First-principles data

LAK predicts that the (100) surface plane of Al2S3 (aluminium sulfide) (C2/m, No. 12) (14.9 Å film) (remark: doubtful: it includes the strain energy of another functional's geometry) has a surface energy per unit area of 0.19 J m-2.
r2SCAN+SOC gives Pb on the Si site (PbSi) in Mn5Si3-type Zr5Si3 (P63/mcm, No. 193) (5.56% Pb) a mean density of states in a window of roughly ±0.4 eV centred on EF of 0.490 states/eV per atom.
HISS predicts that a film with its surfaces parallel to the (100) planes of CuAsSe2 (about 8 Å thick (on the ordered crystal's own axes)) has an electron affinity χ of 4.53 eV.
hybrid DFT (HSE06) gives the (110) surface plane of Ti2Pd3 (Cmcm, No. 63) (4.4 Å film) a theoretical electronic band gap of 0.00 eV.
DFT (LDA) gives the (100) surface plane of ordered Cd0.6Zn0.4S (Imm2, No. 44) (7.9 Å film) (remark: doubtful: it includes the strain energy of another functional's geometry) a surface energy per unit area of 0.61 J m-2.
HLE17 gives LuPb2 (I4/mmm, No. 139) a theoretical electronic band gap of 0.00 eV.
DFT (LDA) predicts that Zr2VN3 (Immm, No. 71) (remark: doubtful: it includes the strain energy of another functional's geometry) has a formation energy per atom of -2.05 eV per atom.
hybrid DFT (HSE06) gives the (11-20) surface of LaYS2 (R-3m) (5.9 Å film) a theoretical electronic band gap of 0.00 eV.
HISS predicts that the (110) surface plane of Hf2Zr2VN5 (C2/m, No. 12) (11.9 Å film) has a magnetic moment per atom of 0.23 μB/atom.
DFT (PBEsol) gives neutral antisite Pt on the P sublattice (PtP) in BaPtP2 (P2/m, No. 10) (32-atom cell, from the pure elements) a formation energy of 1.26 eV.
DFT (PBEsol) gives the (110) surface plane of Zr5Zn4Ga (P4/mmm, No. 123) (4.4 Å film) a mean distance to the closest neighbouring atom of 2.738 Å, a film thickness measured between the outermost atomic centers of 2.512 Å and a shortest interatomic distance of 2.701 Å.
DFT (r2SCAN) predicts that CaCu2O3 (Pmmn) has a unit cell dimension a of 4.085 Å, a length of lattice vector b of 10.07 Å and a c-axis lattice parameter of 3.560 Å. When CaCu2O3 (Pmmn) is measured, a = 9.946, b = 4.079, c = 3.46 Å (on the paper's own axes).
hybrid DFT (HSE06) predicts that the (001) surface plane of Zr2N (I41/amd, No. 141) (11.9 Å film) has a vacuum work function of 3.27 eV.
EAM (force field) gives the (110) surface plane of Ti2WAl (Fm-3m, No. 225) (11.1 Å film) a surface energy per unit area of 1.44 J m-2.
DFT (PBEsol) predicts that a neutral interstitial H atom (H_i) in U2PdS4 (Fdd2, No. 43) (28-atom cell) has a theoretical occupied-unoccupied gap of 0.000 eV.
DFT (r2SCAN) predicts that Zr on the Nb site (ZrNb) in NbMoRuC (P-6m2, No. 187) (1 in 8) has a mean density of states in a window of roughly ±0.4 eV centred on EF of 0.594 states/eV per atom.
B3PW91 predicts that Ga on the Pb site (GaPb) in RbPb2Br5 (Fmmm, No. 69) (1 in 8) (remark: doubtful) has a theoretical widest DOS gap near the Fermi level EF of 1.929 eV. When undoped RbPb2Br5 (tetragonal layered, I4/mcm) is measured, the optical gap is 3.51 eV (powder, optical absorption spectroscopy).
DFT (r2SCAN) gives Nb substituting for V (site 1 of 3) in V5Mo (P-3m1) (1 in 30) a unit cell dimension a of 4.260 Å, a c-axis lattice parameter of 5.253 Å, a mean distance between the dopant and its 8 nearest neighbours of 2.650 Å and a relative change in volume per atom of 1.006 %.
DFT (r2SCAN) predicts that the (001) surface plane of MoRh2 (Pnma, No. 62) (8.2 Å film) has a surface energy per unit area of 2.96 J m-2.
MS1 predicts that Cd on the In site (CdIn) (site 2 of 3) in In5Ga2Sb7 (F222, No. 22) (10% Cd) (remark: doubtful: the cells may differ in a second way, such as a distortion that only some of them made, so their differences needn't come from the stated change) has a mean density of states in a window of roughly ±0.4 eV centred on EF of 0.425 states/eV per atom.
SevenNet-l3i5 (machine-learned potential) predicts that ordered Ge0.75Sn0.25Pb (Cm, No. 8) (remark: doubtful: it relaxed to a cell whose proportions differ from the given one's by over 8%) has a volume per atom of 35.0 Å3/atom.
DFT (LDA) gives Ta3W2Mo3 (Immm, No. 71) a mean density of states in a window of roughly ±0.2 eV centred on EF of 0.454 states/eV per atom.
AM05 predicts that a neutral missing N atom (VN) (site 7 of 7) in Ga4Al4N7P (Cm, No. 8) (32-atom cell) (remark: doubtful) has a net magnetic moment of the simulation cell (spin only) of 0.345 μB and a largest local spin magnetic moment μ_spin of 0.034 μB.
r2SCAN+SOC gives the (110) surface plane of MgAgBi (F-43m, No. 216) (11.7 Å film) (remark: doubtful: it includes the strain energy of another functional's geometry) a surface energy per unit area of 0.54 J m-2.